Calculated properties

Calculations on SrPdNiGa5 (Imm2) with PBEsol yield a density of states within about 0.2 eV of the Fermi energy of 0.296 states/eV per atom.
With HSE06, we obtain for Tl2SnCl6 (Fm-3m) a calculated bandgap of 3.6 eV.
With PBEsol, we obtain for Co3AgSn3 (Cm) a density of states within about 0.2 eV of the Fermi energy of 0.978 states/eV per atom, a spin polarization near EF of -14.49 % and a max. atomic spin moment ms of 0.590 μB.
Calculations on Ca2RhZnO6 (C2/m) with v2-sregTM yield a density of states within about 0.2 eV of the Fermi energy of 0.169 states/eV per atom, a spin polarization near EF of -13.56 % and a max. atomic spin moment ms of 1.392 μB.
With HSE06+D3(BJ), we obtain for Ca6SO2Cl6 (P-31m) a calculated bandgap of 5.1 eV.
With r2SCAN, we obtain for Cu2NiSiSe4 (Pmn2_1) (remark: doubtful: it includes the strain energy of another functional's geometry) a ΔHf of -0.3 eV/atom.
With r2SCAN+D3(BJ), we obtain for CI3F (Pnma) (remark: doubtful) a hole effective mass (harmonic mean over directions) of 1.402 m0.
With LDA, we obtain for ZrCo4Cu (F-43m) (parallel magnetic moments) a V/N of 12 A^3/atom.
Calculations on TaCu2Al5 (I4/mmm) with PBEsol yield a calculated bandgap of 0.0 eV.
Calculations on fergusonite lutetium niobate (+2% strain applied along the [010] axis) with HSE06 (remark: doubtful) yield an electron effective mass m* of 1.37 m0.
With PET-MAD-S 1.6+D3(BJ) (machine-learned potential), we obtain for Ba4SbTe2Cl (I4/mmm) a bulk modulus B of 29 GPa.
Calculations on Ge3Cl2Br4 (P-3m1) (+3.6% biaxial strain in the (0001) plane) with HSE06 yield a calculated minimum direct energy gap of 3.140 eV.
Calculations on phenanthrene (C14H10) (at 4 GPa) with rVV10 (remark: doubtful: the cell isn't fully relaxed; without LO-TO splitting) yield a highest phonon wavenumber at q = 0 (without LO–TO splitting) of 3178 cm⁻¹. As measured, C14H10 (P21) at ambient pressure has a highest zone-centre phonon of 3088 cm⁻¹ (295 K, Raman scattering).
Calculations on AgYS2O8 (C2/m) with r2SCAN yield an average Y-site bond length (6 nearest neighbors) of 2.245 Å.
With GW (G0W0@HSE06), we obtain for KIrSe2 (R-3m) a calculated minimum direct energy gap of 2.221 eV.
With r2SCAN, we obtain for Co3RuAg6Cu6 (Pm) (remark: doubtful) a V/N of 14 A^3/atom.